Simulation summary

At the PBEsol level, TlIBr6 (R-3m) shows a cell volume per atom of 37 Å3/atom.

At the r2SCAN level, Cd3Hf5 (P4/mmm, no. 123) shows a cell volume per atom of 21 Å3/atom.

At the EAM (force field) level, MoFe2 (P63/mmc, no. 194) shows a cell volume per atom of 13 Å3/atom.

According to CHGNet 0.3.0+D3(BJ) (machine-learned potential), Ca2Sr2SiGe (Imma, no. 74) (-3% biaxial strain in the (001) plane) (remark: doubtful: it relaxed to a cell whose proportions differ from the given one's by over 8%) has a total energy per atom referenced to zero strain of 7.135 meV atom⁻¹ and a mean biaxial stress (tension positive) of -1.301 GPa.

According to r2SCAN, Pd7Sn3 (C2/m) (+3% biaxial strain in the (001) plane) has a cell volume per atom of 17 Å3/atom.

At the vdW-DF2 level, BaMn2Ge2 (I4/mmm) (spins alternating (100) planes) shows an electronic density of states near the Fermi level (within about 0.4 eV) of 0.681 states/eV per atom, a largest single-site spin moment (m_max) of 3.085 μ_B and an energy relative to the FM-initialized state of -12.30 meV per Mn atom. As measured, BaMn2Ge2 (I4/mmm) has an ordered moment of 3.66 μB (for Mn, 2 K, neutron powder diffraction).

According to r2SCAN, Zn2Cd3Se3Te2 (R3m, no. 160) (at 4 GPa) has a change in cell volume of -5.221 %.

According to r2SCAN, Mo4W2Nb (C2/m, no. 12) (+1.6% uniaxial strain along [001]) has a cell volume per atom of 16 Å3/atom.